First-principles data

huntite-type HoAl3B4O12 by DFT (PBE) → formation energy from the elements -2.8 eV per atom
NaOH (P4122, No. 91) by DFT (PBE) → formation energy from the elements -1.3 eV per atom; vs lab value: NaOH (Cmcm): formation enthalpy = -1.471 eV/atom (powder, 298.15 K, solution calorimetry in water)
PCl3 (P-1, No. 2) by r2SCAN+D4 → formation energy from the elements -0.9 eV per atom
AuRbI2 (C2/m, No. 12) by r2SCAN+rVV10 → formation energy from the elements -0.8 eV per atom
BT8 Si by DFT (PBE) → formation energy from the elements 0.2 eV per atom
KB3C (Pnma, No. 62) by r2SCAN meta-GGA → formation energy from the elements 0.1 eV per atom
Al3Y3Li4Si4 (Immm, No. 71) by DFT (PBE) → formation energy from the elements -0.5 eV per atom
ThCuLiSe3 (Cmcm, No. 63) by HSE06 hybrid DFT → formation energy from the elements -1.4 eV per atom
CoSr4O5 (P21/m, No. 11) by r2SCAN meta-GGA → formation energy from the elements -2.6 eV per atom
PtTaB (Cmcm, No. 63) by DFT (PBE) → formation energy from the elements -0.7 eV per atom
Ru3Pr3I (R-3m, No. 166) by r2SCAN meta-GGA → formation energy from the elements -0.5 eV per atom
SnTl2Pt3 (P63/mmc, No. 194) by r2SCAN+rVV10 → formation energy from the elements -0.2 eV per atom
Mn2Ni2Zn (Imm2) by r2SCAN meta-GGA → formation energy from the elements -0.2 eV per atom
MgCsH3 (R-3m, No. 166) by r2SCAN meta-GGA → formation energy from the elements -0.3 eV per atom
Ta2PtSe7 (C2/m, No. 12) by r2SCAN meta-GGA → formation energy from the elements -0.7 eV per atom
CuPt-ordered InSb0.5As0.5 (R3m, No. 160) by DFT (PBE) → formation energy from the elements -0.2 eV per atom
Al8Fe4Mn (I-42m, No. 121) by r2SCAN meta-GGA → formation energy from the elements -0.2 eV per atom
BaCuZn3P3 (Cmc21) by DFT (PBE) → formation energy from the elements -0.5 eV per atom
Ag2PtRb2Cs2 (I212121, No. 24) by r2SCAN meta-GGA → formation energy from the elements 0.1 eV per atom
Fe2CuNaS4 (I-42m, No. 121) by r2SCAN meta-GGA → formation energy from the elements -0.7 eV per atom
CaCO3 (C2/c, No. 15) by r2SCAN meta-GGA → formation energy from the elements -2.4 eV per atom; vs lab value: CaCO3 (marble (calcite), R-3c): formation enthalpy = -1207 kJ/mol (298 K)
CoNiBi4O8 (P-4, No. 81) by r2SCAN+U → formation energy from the elements -1.3 eV per atom
CaSnO3 (R-3) by r2SCAN+U → formation energy from the elements -2.6 eV per atom
Ru3Th7 (P63mc, No. 186) by DFT-LDA → formation energy from the elements -0.4 eV per atom; vs lab value: formation enthalpy = -505.4 kJ/mol (hexagonal, 298 K)